First-principles data

With SCAN, we obtain for CdZn3O4 [P-4m2, #115] (+1% uniaxial strain along [001]) a calculated lowest direct band-gap energy E_dir of 0.589 eV. When CdZn3O4 (alloy, P63mc) is measured, the band gap is 2.46 eV (film, near-band-edge luminescence).